First-principles data

When perovskite HoGaO3 (121) is calculated with GGA-PBEsol (remark: 4f levels left out), the VBM depth below vacuum is 6.4 eV.

We ran r²SCAN+rVV10 on orthorhombic PdS2 (Pbca) and found that its calculated monolayer Eg,dir − Eg is 0.44 eV, its isolated-layer ionization energy IE (work function if metallic) is 5.75 eV, its vacuum level difference across the freestanding monolayer is 0.00 eV, its calculated band gap increase from bulk to freestanding monolayer is 1.35 eV and its net magnetic moment per unit area of a freestanding monolayer is 0 μB per nm².

When ordered Mg0.8Hg0.2S (R3m, no. 160) is calculated with r²SCAN, the electron band mass is 0.29 m_e.

When SrSn(PO4)2 (C2/m, no. 12) is calculated with r²SCAN+rVV10, the volume is 13 Å^3/atom. Measurements on SrSn(PO4)2 (C2/c) find a volume of 13.23 Å³/atom (293 K, diffraction).

When SrAl2Te4 (P4/nbm, no. 125) is calculated with r²SCAN, the volume is 34 Å^3/atom.

We ran r²SCAN on a neutral vacant Ba site (Va_Ba) in BaAg3Ga2 (P6/mmm, no. 191) and found that its change in total supercell magnetisation on introducing a vacancy is 0.00 μ_B.

We ran r²SCAN on Tl2AsSe (211) (P4/mmm, no. 123) (remark: perhaps lowered by a distortion) and found that its surface energy per unit area is 0.3 J m-2.

When arsenic trioxide (100) (P2_1, no. 4) is calculated with r²SCAN+rVV10 (remark: perhaps lowered by a distortion), the surface energy per unit area is 0.6 J m-2.

When Pd13S2 (P-1, no. 2) is calculated with r²SCAN+rVV10, the E_form is -0.1 eV atom⁻¹.

We ran r²SCAN+rVV10 on a neutral vacant Bi site (Va_Bi) in BiSb3S6 (P2_1/m, no. 11) (Bi-rich conditions) and found that its defect formation enthalpy ΔHf is 2.8 eV.

When ZrNb3C4 (01-18) (R-3m, no. 166) is calculated with r²SCAN, the surface energy per unit area is 1.6 J m-2.

We ran r²SCAN+rVV10 on stannite-type CuZn2InS4 and found that its E_form is -0.8 eV atom⁻¹.